| Crystal | Space group | System | experiment | Method | Remark | Result |
|---|---|---|---|---|---|---|
| beta-Ge3N4 | P63/m | +2.25% uniaxial strain along [1-100], other dimensions held | - | DFT (PBEsol) | doubtful | hole effective mass mh* harmonically averaged over directions 4.287 mₑ |
| ordered Hg0.5Zn0.5S0.5Se0.5 | #160 | - | - | DFT (PBE) | - | lowest zone-center optical phonon frequency (negative if imaginary) 34.48 cm-1 |
| Pt1 Sn1 Y1 | #216 | - | - | DFT (PBEsol) | - | volume per atom 23.6 Å³/atom |
| Ag1 Cu1 Pt1 | #156 | - | - | LDA (VWN) | - | DOS within ~0.2 eV of EF 0.355 states/eV per atom; mean carrier speed at the Fermi energy 8.627 10⁵ m/s |
| ordered MoSe1.75Te0.25 | #8 | +2% uniaxial strain along [001] | - | r2SCAN+D3(BJ) | - | a-axis lattice constant 26.93 Å; unit cell dimension b 3.316 Å; lattice constant c 5.878 Å; theoretical density 6.897 g/cc; average nearest-neighbor distance ⟨dNN⟩ 2.544 Å; d_min(Te–first shell) 2.698 Å |
| Ag1 Cu1 Li1 | #74 | - | - | DFT (PBE) | - | theoretical density 5.953 g/cc; average nearest-neighbor distance ⟨dNN⟩ 2.674 Å; a-axis lattice constant 4.930 Å; lattice constant c 7.277 Å; avg. NN distance at the Ag site (12 neighbors) 2.831 Å |
| CuFe7C2 | P4/mmm | -0.5% biaxial strain in the (001) plane | - | DFT-LDA | - | lattice strain Δd/d0 of the (001) planes 0.327 % |
| Hf1 O8 Si1 Sn2 | #47 | +2% biaxial strain in the (001) plane | - | DFT (PBEsol) | - | CBM effective mass 0.26 mₑ |
| Cr1 Pt1 Se2 | #164 | - | - | DFT (PBE) | - | ΔEf -0.15 eV atom⁻¹ |
| Na2 O6 Pt1 | #148 | at 6 GPa | - | DFT (PBE) | doubtful | hole effective mass mh* harmonically averaged over directions 2.261 mₑ |
| ordered Ge0.5Si0.5O2 | #113 | - | - | MACE-MPA-0 (machine-learned potential) | - | volume per atom 8.9 Å³/atom |
| Al1 K1 Te2 | #140 | -2% biaxial strain in the (001) plane | - | WC | - | calculated bandgap energy 1.57 eV |
| CdZnIn4O8 | F-43m | - | - | MACE-MPA-0 (machine-learned potential) | - | Voigt–Reuss–Hill shear modulus 49.42 GPa; polycrystalline Young's modulus (Hill) 131.6 GPa; C11 178.0 GPa; C12 106.6 GPa; C44 61.46 GPa |
| Al1 As1 P1 Tl1 | #156 | - | - | GW (G0W0@PBE) | - | calculated direct band gap 0.625 eV |
| Cu1 Ni2 Rh1 | #65 | - | - | DFT-LDA | doubtful | spin polarization around the Fermi energy -9.74 % |
| Fe3 In1 O6 | #146 | +2% biaxial strain in the (0001) plane | - | DFT-LDA | - | largest on-site spin moment 3.977 Bohr magnetons |
| W2MoS5Se | Cm | -2% uniaxial strain along [010] | - | DFT (PBE) | - | hole effective mass mh* harmonically averaged over directions 0.706 mₑ |
| Bi2 S3 | #166 | +1.5% biaxial strain in the (0001) plane | unstrained Bi2 S3 (Pnma): volume 24.91 Å³/atom (diffraction) | r2SCAN+D3(BJ) | - | volume per atom 26.4 Å³/atom |
| Bi3 Ge1 Sb1 Te7 | #156 | +1.2% biaxial strain in the (0001) plane | - | HSE06@PBE | - | calculated bandgap energy 0.71 eV |
| Cd2Zn3O5 | R3m | on the lattice of Mg2Zn3O5 | Cd0.4Zn0.6O (alloy, wurtzite, P63mc): optical gap 2.95 eV (direct, electrodeposited polycrystalline film, optical transmission) | PBEsol+D3(BJ) | - | calculated bandgap energy 0.00 eV |
| Bi2 Pt3 Se2 | #199 | -2% uniaxial strain along [110] | - | DFT (PBE) | - | calculated bandgap energy 0.00 eV |
| C1 O4 Si1 | #216 | - | - | PBEsol+U | - | volume per atom 13.4 Å³/atom |
| Pt3 S1 Se7 Ta1 | #156 | - | - | DFT-LDA | - | volume per atom 20.2 Å³/atom |
| Ga2AlAs2Sb | Cm | -1.5% uniaxial strain along [001] | - | PET-OMAD-S+D3(BJ) (machine-learned potential) | - | E_strain 0.994 meV/atom; uniaxial stress (tension positive) -0.883 GPa |